Simulation summary

DFT (r2SCAN) run on trigonal ScTiO [P3m1] (remark: the magnetic order is undecided) finished: net spin moment = 0.0 Bohr magnetons per atom
DFT (r2SCAN) run on Ni3Si [P63/mmc] finished: cell volume per atom = 10 Å3/atom
Boltzmann equation in r2SCAN, with Te's mass set to 32.1 run on monoclinic Cu2ZnSiTe2S2 [C2], temperature: 300, mass of: Te, mass: 32.1 finished: κ_l,avg (300 K, BTE, r2SCAN, mass of one element modified) = 6.30 W/(m K), maximum directional κ_L at 300 K from the r2SCAN phonon Boltzmann transport equation with one element's mass modified = 6.58 W/(m K), lowest directional κ_L at 300 K (r2SCAN, phonon BTE, mass of one element altered) = 6.09 W/(m K), r2SCAN-BTE phonon thermal conductivity anisotropy factor (highest/lowest direction) at 300 K after changing the atomic mass of one element = 1.08, r2SCAN BTE isotope-pure κ_ph at T = 300 K, averaged over directions, with one element assigned a different mass = 6.37 W/(m K), mean relative phonon linewidth at 300 K (BTE, r2SCAN, one element's mass changed) = 2.72 %
DFT (r2SCAN) run on (001) tetragonal Sr2Cu3O4Cl2 surface [I4/mmm] finished: specific surface energy = 0.5 J/m2
the Boltzmann equation for a metal (on r2SCAN's electron-phonon coupling, with PBEsol's spin-orbit correction) run on orthorhombic HfNb2C2 [Immm] finished: electron MFP at 300 K (r²SCAN, incl. SOC correction if any) = 10.3 nm, intrinsic (phonon-limited) resistivity ρ_e-ph at T = 300 K (r²SCAN plus SOC correction, if any) = 18.21 μΩ cm, r2SCAN resistivity of a square wire of width 8 nm at 300 K, including any spin-orbit correction = 21.2 μΩ cm, electron transport relaxation time τ_tr at 300 K (Drude model, r2SCAN, incl. any SOC correction) = 16.4 fs, ρ_max/ρ_min over directions (r2SCAN, SOC-corrected where applicable) = 4.44, r2SCAN electron-phonon resistivity at 300 K in the lowest-resistivity direction, including any SOC correction = 12.03 μΩ cm
DFT (r2SCAN) run on tetragonal Ti2Bi [I4/mmm] finished: highest magnetic moment on any atom = 1.38 μB, saturation magnetization = 0.00 T, spin polarization ratio at the Fermi energy (absolute value) = 0.00 %, energy of the lowest non-ferromagnetic order relative to the ferromagnetic state = -97 meV per magnetic atom
DFT (r2SCAN) run on AlB2-type terbium diboride finished: r2SCAN resistivity of a square wire of width 8 nm at 300 K, including any spin-orbit correction = 28.5 μΩ cm, electron transport relaxation time τ_tr at 300 K (Drude model, r2SCAN, incl. any SOC correction) = 10.4 fs, electrical resistivity due to phonon scattering at 77 K in the Ziman approximation, using r2SCAN with any correction for spin-orbit interaction = 1.72 μΩ cm, ħω_p (r2SCAN, incl. any SOC correction) = 5.32 eV, d ln ρ_e-ph/dT at T = 300 K (r2SCAN, SOC-corrected where applicable) = 0.456 % per K, maximum-to-minimum directional resistivity ratio = 1.16
DFT (r2SCAN) run on DyMgAl [P-62m], (11-20) surface finished: specific surface energy = 1.2 J/m2
r2SCAN+rVV10 run on ZnIn3AsSe4 [P1] finished: crystal density = 5.42 g/cm^3, E_compound − E_competing phases = 6 meV/atom, cohesive energy per atom = 3.26 eV atom⁻¹
DFT (r2SCAN) run on B2 NiGa [Pm-3m] finished: computed E_gap = 0.0 eV
DFT (r2SCAN) run on BaY2ZnO5 [Pnma] finished: elastic shear modulus = 68 GPa, Young's modulus = 175 GPa
a fit to the RPA's screening (on r2SCAN's bands) run on rhombohedral Lu2(CN2)3 (lutetium carbodiimide) [R32] finished: range-separation parameter = 1.29 Å⁻¹
Meep, on r2SCAN run on Ni2MnIn [Fm-3m] finished: dense-line contrast of the mask = 96.3 %, two-pitch best-focus delta of the mask = 6.4 nm
G₀W₀@r2SCAN (with r2SCAN's spin-orbit coupling added) run on orthorhombic Cd2ZnSe3 [Imm2] finished: computed direct bandgap E_g,dir (G0W0 with SOC) = 1.82 eV, computed energy difference between the lowest direct and fundamental quasiparticle gaps (G₀W₀ including spin–orbit coupling) = 0.00 eV
PBE0 run on triclinic Cu3V2O8 (copper(II) orthovanadate) [P-1] finished: computed E_gap = 4.2 eV; vs experiment: band gap 2.18 eV (powder, diffuse reflectance)
hybrid DFT (HSE06) run on AgSCN [R3m] finished: net spin moment = 0.0 Bohr magnetons per atom